Computed values

- bcc Fe (Im-3m), (001) surface, 4.2 Å film: PBEsol work function Φ 3.45 eV [observed: work function 4.67 eV ((001) face)]
- SnPbSi₆ (R3m, No. 160), (112̄0) surface plane, 12.3 Å film: PBE work function Φ 4.77 eV
- Ga (Cmce, No. 64), (010) surface plane, 3.8 Å film: PBEsol work function Φ 4.12 eV [observed: Ga (Cmce): work function 4.2 eV]
- Nb4V2C3 (C2/m), (110) surface, 12.0 Å film: PBE work function Φ 3.17 eV